DFT results

Ti2W3C5 [Amm2] | HSE | density of states within about 0.2 eV of the Fermi level 0.472 states/eV per atom
intermetallic LaAg3Zn2 [P6/mmm, #191] | GGA-PBEsol | bulk modulus 90 GPa
intermetallic NbCoGa2 [P4/mmm, #123], ε_[100] = -1%, uniaxial | r²SCAN (remark: without LO-TO splitting) | top optical phonon 255 cm⁻¹
BAl4As4Sb [I-4m2, #119] | PET-MAD-S 1.6 (machine-learned potential) | lowest optical phonon at the zone centre (negative if imaginary) 62.88 cm⁻¹
ZrTi2B6 (zirconium titanium boride) [R-3m, #166] | HSE | lowest optical phonon at the zone centre (negative if imaginary) 296.8 cm⁻¹
InGa6As5Sb2 [Imm2, #44], +2% (001) biaxial strain | r²SCAN (remark: doubtful: the gap is so narrow that the bands may be crossed or inverted) | computed band gap 0.1 eV
K2SrCdNiS4 [Cm, #8] | N12-SX | net moment 0.2 μB per atom
Ce2N2Se [P-3m1] | PBEsol+SOC | computed smallest direct gap 0.949 eV
ScPt2Ga4 [R-3m] | vdW-DF3-opt2 | energy of formation -0.7 eV per atom
CuAu-ordered AISe | r²SCAN | lowest optical phonon at the zone centre (negative if imaginary) 30.29 cm⁻¹ | mean lattice thermal conductivity at 300 K 1.278 W/(m K) | lattice thermal conductivity across the c axis at 300 K 1.389 W/(m K) | mean lattice thermal conductivity at 300 K with a single isotope of each element 1.283 W/(m K) [experimental value: AgInSe2 (I-42d): thermal conductivity 0.99 W/(m K) (polycrystal, 300 K); AgInSe2 (chalcopyrite, I-42d): thermal conductivity 3 W/(m K) (300 K)]
BeHg3S4 (beryllium mercury sulfide) [I-42m, #121] | WC (remark: doubtful: it includes the strain energy of another functional's geometry) | energy of formation -0.4 eV per atom
Ti2Rh4SiGe [Cmmm], +0.75% biaxial strain in the (001) plane | optB88-vdW | density of states within about 0.2 eV of the Fermi level 0.440 states/eV per atom
LuScO2S [P4mm, #99] | r²SCAN (remark: without LO-TO splitting) | top optical phonon 598 cm⁻¹
TbY2Si6 (terbium yttrium silicide) [R-3m, #166] | HSE (remark: not the ground state) | computed band gap 0.0 eV
KLu2NbO6 (potassium lutetium niobium oxide) [R3, #146] | HSE | computed smallest direct gap 5.222 eV
intermetallic NiZn3 [I4/mmm, #139], using the NiAu3 cell parameters | WC | computed band gap 0.0 eV
HfPdGe (hafnium palladium germanide) [F-43m, #216] | DFT-LDA | mean electron mass 0.64 electron masses
Cd4Hg2Se2TeS3 [C2, #5], pressure: 6 GPa | HSE | computed band gap 1.3 eV
AlB3P2Sb2 [Cmm2, #35], pressure: 6 GPa | GGA-PBEsol | lowest optical phonon at the zone centre (negative if imaginary) 90.29 cm⁻¹
RbK2P (rubidium potassium phosphide) [Fm-3m, #225] | BEEF-vdW | Poisson's ratio (Hill average) 0.288 | longitudinal speed of sound in a polycrystal 3.159 km/s | transverse speed of sound in a polycrystal 1.724 km/s | elastic Debye temperature 175.7 K
Y4HfZrN6 [C2/m], -3.6% biaxial strain in the (001) plane | HSEsol+SOC | volume 12 Å³ per atom
PN2Cl5 [P1, #1] | rev-vdW-DF2 | computed smallest direct gap 2.373 eV
intermetallic Nb4Cu [Fmmm, #69], using the Nb4Au cell parameters | r²SCAN | density of states within about 0.2 eV of the Fermi level 0.944 states/eV per atom
Zr2TaNbO8F2 [P2, #3], +2.25% (001) biaxial strain | DD-RSH-CAM | computed band gap 6.2 eV
MnFeAgAl3 [I4/mmm] | PET-OMat-S (machine-learned potential) | volume 14 Å³ per atom
intermetallic NbAu2 [I4/mmm, #139] | PET-OMAD-S (machine-learned potential) (remark: without LO-TO splitting) | top optical phonon 202 cm⁻¹
intermetallic Zr2TiCu [P4/mmm, #123] | HSE (remark: without LO-TO splitting) | top optical phonon 243 cm⁻¹
lead orthogermanate (Pb2GeO4) [P1, #1] | r2SCAN+rVV10 | lowest optical phonon at the zone centre (negative if imaginary) 52.38 cm⁻¹
KNbO3 [Amm2], +1.2% biaxial strain in the (001) plane | HSE | computed smallest direct gap 4.311 eV
silicon(IV) oxide (SiO2) [Cc, #9] | GGA-PBEsol (remark: without LO-TO splitting) | top optical phonon 1231 cm⁻¹ [experimental value: SiO2 (P42/mnm): highest zone-centre phonon 966.2 cm⁻¹ (Raman)]
Ba2AuO2Cl [R-3m, #166], +1% (11-20) biaxial strain | MACE-MPA-0 (machine-learned potential) | volume 28 Å³ per atom
SrCdZn2Si2 (strontium cadmium zinc silicide) [P-3m1, #164] | GGA-PBEsol | resistivity times mean free path, ρλ (in the basal plane) 28.29 10⁻¹⁶ Ω m² | resistivity times mean free path, ρλ (along c) 41.13 10⁻¹⁶ Ω m² | Poisson's ratio (Hill average) 0.387 | longitudinal speed of sound in a polycrystal 3.879 km/s | transverse speed of sound in a polycrystal 1.667 km/s | elastic Debye temperature 207.4 K